Task: estimate the MACE-MPA-0 (machine-learned potential) result for BaScAu [P4/nmm].
Answer: volume 31 Å³ per atom

Q: What does r2SCAN+rVV10 give for trigonal Zr₃Ti₃FeSe₂ [P31m]?
A: The volume is 17 Å³ per atom.

Task: estimate the LDA result for trigonal AlSiO₃ [P-31m].
Answer: volume 11 Å³ per atom

Task: estimate the MACE-MPA-0 (machine-learned potential) result for monoclinic Mg₂Zn₄S₅Te [Cm].
Answer: volume 23 Å³ per atom

Task: estimate the PBEsol result for tetragonal In₂SnS [I-42d].
Answer: volume 31 Å³ per atom

Task: estimate the PET-OMat-S (machine-learned potential) result for tetragonal GaAl₂P₂Sb [I-4m2].
Answer: volume 24 Å³ per atom

Task: estimate the r²SCAN result for tetragonal Ni₅SiAs [P4/mmm].
Answer: volume 12 Å³ per atom

Task: estimate the mBEEF result for tetragonal MgBePb₂As₄ [I-4].
Answer: volume 26 Å³ per atom

Task: estimate the r2SCAN+rVV10 result for orthorhombic InMnF₃ [Ama2] (remark: not the ground state; doubtful: it relaxed to a cell whose proportions differ from the given one's by over 8%).
Answer: volume 17 Å³ per atom

Task: estimate the rVV10 result for rhombohedral CoI₃ [R-3].
Answer: volume 31 Å³ per atom

Task: estimate the MACE-MPA-0 (machine-learned potential) result for tetragonal ScV₄Ru₅ [P4/mmm].
Answer: volume 14 Å³ per atom

Q: What does MACE-MPA-0 (machine-learned potential) give for LaTiMnB2 [F222]?
A: The volume is 15 Å³ per atom.

Task: estimate the EAM (force field) result for Zr4NiCu [P4/mcc].
Answer: volume 18 Å³ per atom

Task: estimate the r²SCAN result for monoclinic PdRh₃Ni [Cm].
Answer: volume 13 Å³ per atom

Task: estimate the r2SCAN+SOC result for tetragonal BaOsRhP₂ [I-4m2].
Answer: volume 20 Å³ per atom

Q: What does PBEsol give for monoclinic Ge₂Bi₂Se₅ [Cm]?
A: The volume is 26 Å³ per atom.

Task: estimate the PET-OMat-S (machine-learned potential) result for monoclinic Cu₈Pt₃ [C2/m].
Answer: volume 13 Å³ per atom

Q: What does SG4 give for CoPd2Se4 [C2/m]?
A: The volume is 17 Å³ per atom.

Task: estimate the r²SCAN result for monoclinic Cu₂HfS₃ [P2₁/m].
Answer: volume 19 Å³ per atom

Q: What does r²SCAN give for monoclinic zirconium(IV) telluride [C2/m]?
A: The volume is 27 Å³ per atom.

Q: What does r²SCAN give for trigonal ZrNbCAs [P-3m1]?
A: The volume is 15 Å³ per atom.

Q: What does r2SCAN+SOC give for tetragonal HgTlCl [P4/nmm]?
A: The volume is 30 Å³ per atom.

Q: What does r²SCAN give for hexagonal triberyllium dinitride?
A: The volume is 7 Å³ per atom.
In experiments on Be3N2 (Ia-3), the volume is 6.75 Å³/atom (diffraction).

Q: What does PET-OMat-S (machine-learned potential) give for orthorhombic Mg₂Ga₄SnGeN₈ [Amm2]?
A: The volume is 13 Å³ per atom.